Measurements on BN (hexagonal (h-BN), P63/mmc) find a smallest direct gap of 6.45 eV (film, doped, 300 K, photocurrent excitation spectroscopy). TPSS gives r-boron nitride a computed smallest direct gap of 4.822 eV.
GGA-PBE predicts that the neutral lead vacancy in clausthalite (lead selenide) (32-atom cell) has a M<sub>tot</sub> per cell of 0.022 μ_B and a largest atomic spin magnetic moment of 0.001 μ_B.
r²SCAN+D3(BJ) gives a sheet of CuI [P4/nmm] (3 layers) a hole conductivity effective mass (directional harmonic mean) of 0.580 m0.
HSE06 gives rhombohedral PbAl<sub>2</sub>SnO<sub>6</sub> [R3, #146] a computed energy gap of 2.48 eV.
PET-OMat-S (machine-learned potential) gives tetragonal MnAuZn<sub>2</sub> [P4/mmm, #123] a G<sub>H</sub> of 37.68 GPa, a Young's modulus (Voigt–Reuss–Hill average) of 100.4 GPa, a c<sub>11</sub> of 147.1 GPa, a c<sub>12</sub> of 64.30 GPa, a c<sub>13</sub> of 88.18 GPa and a c<sub>33</sub> of 123.7 GPa.
GGA-PBE predicts that zinc-blende InSb [F-43m] (remark: doubtful) has a maximum zone-centre vibrational frequency of the computational cell of 157.9 cm⁻¹.
GGA-PBEsol gives a neutral Ru vacancy in RuCuAl4 [R-3m] (24-atom cell) a density of states within about 0.4 eV of the Fermi energy of 0.391 states/eV per atom.
revPBE+D3(BJ) predicts that the (110) face of tetragonal ordered In<sub>0.5</sub>Al<sub>0.5</sub>Sb [I-42d, #122] (4.5 Å film) has an E<sub>vac</sub> − E<sub>CBM</sub> of 3.36 eV.
GGA-PBEsol predicts that Al3GaP3As [Amm2] has a density of 3.144 g/cc, a ⟨d<sub>NN</sub>⟩ of 2.377 Å, a lattice parameter along the a axis of 3.905 Å, a cell length b of 7.808 Å, a c lattice constant of 11.04 Å and a mean nearest-neighbour (NN) distance of gallium for a coordination number of 4 of 2.393 Å.
Experiment gives SiO2 (phase not stated) an electron affinity of 0.9 eV. GGA-PBE gives the (100) face of monoclinic silica (SiO<sub>2</sub>) [P2<sub>1</sub>, #4] (13.1 Å film) an E<sub>vac</sub> − E<sub>CBM</sub> of 4.95 eV.
PBE+D3(BJ) gives a neutral Se vacancy (site 3 of 3) in Ga4Se3S [P3m1] (32-atom cell, from the pure elements) a defect formation enthalpy ΔH<sub>f</sub> of 2.81 eV.
LDA predicts that a 2D sheet of BiSb<sub>3</sub>Te<sub>6</sub> has an E<sub>vac</sub> − E<sub>CBM</sub> of 4.49 eV.
r²SCAN+rVV10 predicts that a neutral Ta interstitial in TaPtSe4 [P-3m1] (24-atom cell) has a density of states within about 0.4 eV of the Fermi energy of 0.412 states/eV per atom.
PBE+D3(BJ) gives silicon replacing boron in monoclinic GaAl<sub>2</sub>BAs<sub>4</sub> [Pm, #6] (1 in 4) a computed gap between the highest occupied and lowest unoccupied levels of 0.000 eV.
WC gives a neutral Si vacancy (next to 5 Si, 2 Ti and 3 V) in TiVSi4 [P2/c] (24-atom cell, from the pure elements) (remark: doubtful: it includes the strain energy of another functional's geometry) a defect formation enthalpy ΔH<sub>f</sub> of 2.30 eV.
LDA predicts that Ti<sub>5</sub>Al<sub>2</sub>C<sub>3</sub> MAX phase has a density of states within about 0.4 eV of the Fermi energy of 0.347 states/eV per atom.
HSE06@PBE gives the (010) face of orthorhombic Ga<sub>2</sub>AlAs<sub>3</sub> [Imm2, #44] (12.2 Å film) a computed smallest direct gap of 1.869 eV.
r²SCAN+rVV10 predicts that trigonal Au<sub>3</sub>AgIn [P3m1, #156] (remark: doubtful) has a density of states within about 0.4 eV of the Fermi energy of 0.365 states/eV per atom.
r²SCAN predicts that the (11-20) face of trigonal NbVC [P3m1, #156] (4.5 Å film) has a density of states within about 0.2 eV of the Fermi energy of 0.811 states/eV per atom.
GGA-PBE predicts that the (100) face of tetragonal ordered Ca<sub>0.5</sub>Sr<sub>0.5</sub>O<sub>2</sub> [I422, #97] (12.1 Å film) has a valence band maximum below the vacuum level of 3.72 eV.
HSEsol gives cubic Lu<sub>2</sub>MgS<sub>4</sub> [Fd-3m, #227] a computed energy gap of 2.82 eV.
SevenNet-0 (machine-learned potential) gives cubic ordered AlSb<sub>0.25</sub>As<sub>0.75</sub> [P-43m, #215] a G<sub>H</sub> of 26.17 GPa, a Young's modulus (Voigt–Reuss–Hill average) of 68.64 GPa, a maximum zone-centre vibrational frequency of the computational cell of 335.0 cm⁻¹ and a mixing energy relative to AlAs and AlSb in the F-43m structure of 14.16 meV per atom.
PET-OMat-S (machine-learned potential) predicts that rhombohedral SrPtZnGa [R3m, #160] has a bulk elastic modulus of 61 GPa.
HSE06 gives the (010) surface of Mg5S3Se2 [Cm] (8.2 Å film) a valence band maximum below the vacuum level of 6.97 eV.
GGA-PBEsol gives the (010) face of monoclinic ordered HgS<sub>0.5</sub>Se<sub>0.5</sub> [Cm, #8] (6.4 Å film) a valence band maximum below the vacuum level of 5.66 eV.
GGA-PBEsol gives the (100) surface of Nb2W3Mo2 [C2/m] (4.9 Å film) (remark: doubtful: it includes the strain energy of another functional's geometry) a surface energy per unit area of 3.38 J/m2.
RPBE predicts that simple cubic germanium has a density of states within about 0.2 eV of the Fermi energy of 0.479 states/eV per atom and an average Fermi velocity of 14.20 10⁵ m/s.
HSE06 predicts that carbon replacing nitrogen (site 3 of 6) in orthorhombic GaSc<sub>2</sub>Al<sub>3</sub>N<sub>6</sub> [Amm2, #38] (8.33% C) (remark: doubtful: the moment doesn't fit the electron count, so bands are partly filled on this k-mesh) has a computed largest energy gap near the Fermi level of 1.846 eV, a computed gap between the highest occupied and lowest unoccupied levels of 0.000 eV, a M<sub>tot</sub> per cell of 0.751 μ_B and a largest atomic spin magnetic moment of 0.227 μ_B.
LDA gives the (110) face of tetragonal ordered Sc<sub>0.5</sub>Al<sub>0.5</sub>N [P4/mmm, #123] (10.7 Å film) a surface energy per unit area of 1.27 J/m2.
r²SCAN predicts that orthorhombic YInAl<sub>2</sub>O<sub>6</sub> [Imm2, #44] (remark: doubtful: it includes the strain energy of another functional's geometry) has a mixing energy relative to YAlO<sub>3</sub> and InAlO<sub>3</sub> in the Imma structure of 12.55 meV per atom.
vdW-DF predicts that a neutral missing Hf atom (3-fold site) in trigonal Hf2SSeTe2 [P3m1] (24 atoms/cell) has a density of states within about 0.4 eV of the Fermi energy of 0.216 states/eV per atom.
r²SCAN predicts that monoclinic GaIn<sub>2</sub>P<sub>2</sub>As [Cm, #8] has a formation energy of -0.39 eV atom⁻¹.